[PBE] FeCo3 (#123): DOS near EF (about ±0.2 eV) = 1.040 states/eV per atom, mean magnitude of the group velocity on the Fermi surface = 3.120 10⁵ m/s, spin polarisation near the Fermi level = -70.71 %, maximum local spin moment = 2.697 μ_B
[PBE] tungsten carbide (WC) (#186): lattice constant a = 3.124 Å, c-axis length = 5.998 Å, density = 12.83 g/cm³, average nearest-neighbor distance = 1.985 Å, shortest interatomic distance = 1.985 Å [lab value: WC (P-6m2): density = 15.5 g/cm³ (ceramic, typical value)]
[PBE] Ir3CuCo2Al6 (#164), (10-10) face, 3.6 Å thin film: average nearest-neighbor distance = 2.425 Å, film thickness measured between the outermost atomic centers = 2.765 Å, shortest interatomic distance = 2.350 Å
[PBEsol] TaNb2WO8 (#35), (0 1 0) face, 3.5 Å thin film: average nearest-neighbor distance = 1.953 Å, film thickness measured between the outermost atomic centers = 2.561 Å, shortest interatomic distance = 1.882 Å
[r2SCAN] WMoSe3Te (#156): theoretical maximum gap around the Fermi energy = 0.399 eV, theoretical occupied-unoccupied gap = 0.399 eV
[PET-OMat-S (machine-learned potential)] Y3HoN4 (#221): E_f = -1.79 eV per atom
[PET-OMAD-S+D3(BJ) (machine-learned potential)] Al2SeS (#186): frequency of the lowest Γ-point optical mode (negative values denote imaginary frequencies) = 30.17 1/cm
[HSE06@PBE] CdZn2S2Se (P3m1), (11-20) surface, 5.9 Å film: ionisation energy = 6.58 eV
[rigid-ion Morse (force field)] zirconium germanate (ZrGeO4) (#65): frequency of the lowest Γ-point optical mode (negative values denote imaginary frequencies) = 137.5 1/cm
[PBE] rhombohedral bismuth (#166): lattice constant a = 4.589 Å, c-axis length = 12.12 Å [lab value: a = 4.537, c = 11.837 Å (A7, 293 K)]
[LDA] Zn3CdCl8 (#166) (remark: without LO-TO splitting): maximum zone-center phonon frequency (no LO-TO splitting) = 273 1/cm
[PBEsol] GaAlNP (#156), Pb_Al defect (3-fold site), sublattice concentration 1/8: lattice constant a = 3.546 Å, c-axis length = 11.59 Å, average nearest-neighbor distance at the 3-coordinate dopant site = 2.416 Å, relative change in volume per atom = 3.866 %
[EAM (force field)] NiAu (#123) (remark: doubtful: it relaxed to a cell whose proportions differ from the given one's by over 8%): mean atomic volume = 14.0 A^3/atom
[PBE] IrRh2Al3 (#164): longitudinal acoustic velocity (polycrystalline average) = 5.899 km s⁻¹, shear sound speed (polycrystalline) = 3.182 km s⁻¹, θD^el = 443.1 K
[r2SCAN] MnFeSSe (#25): DOS near EF (about ±0.2 eV) = 0.558 states/eV per atom, mean magnitude of the group velocity on the Fermi surface = 3.437 10⁵ m/s, spin polarisation near the Fermi level = 10.47 %, maximum local spin moment = 2.664 μ_B
[LAK] tungsten sulfoselenide (WSeS) (#164), freestanding sheet, 5-layer slab: theoretical band-gap energy = 1.01 eV [lab value: WSeS (P3m1): optical gap = 1.84 eV (film, 1 layer, photoluminescence band centre)]
[r2SCAN] selenospinel CuRh2Se4 (remark: doubtful): DOS near EF (about ±0.4 eV) = 0.432 states/eV per atom
[PBE] CdHg2Se3 (#156), V_Hg^0 defect (site 1 of 2), 24-atom supercell, referenced to the pure elements: formation energy = 2.09 eV
[WC] TiSi (Cmmm) (remark: doubtful: it includes the strain energy of another functional's geometry): E_f = -0.61 eV per atom [lab value: TiSi (Pnma): formation enthalpy = -39.2 kcal/mol (298 K)]
[r2SCAN] C14 zirconium dialuminide (#194), In_Al defect (site 1 of 2), sublattice concentration 1/24: DOS near EF (about ±0.4 eV) = 0.341 states/eV per atom
[PBE+D3(BJ)] TiF2Br2 (#65): lattice constant a = 3.906 Å, lattice parameter b = 16.15 Å, c-axis length = 3.902 Å, density = 3.314 g/cm³, average nearest-neighbor distance = 2.132 Å, average distance from Br to the nearest atom = 2.403 Å
[PBE] Ga4Al2As3NP2 (#5): density = 4.361 g/cm³, average nearest-neighbor distance = 2.244 Å, lattice constant a = 5.463 Å, lattice parameter b = 16.18 Å, c-axis length = 5.457 Å, β (conventional cell) = 90.05 deg
[PBEsol] rock-salt lead telluride (#225), In_Pb defect, sublattice concentration 1/16 (remark: doubtful): total spin magnetic moment of the cell = 0.003 μ_B, maximum local spin moment = 0.000 μ_B
[r2SCAN] PbSnO2 (P21/m), sheet, 1 layer: E_vac − E_CBM = 1.94 eV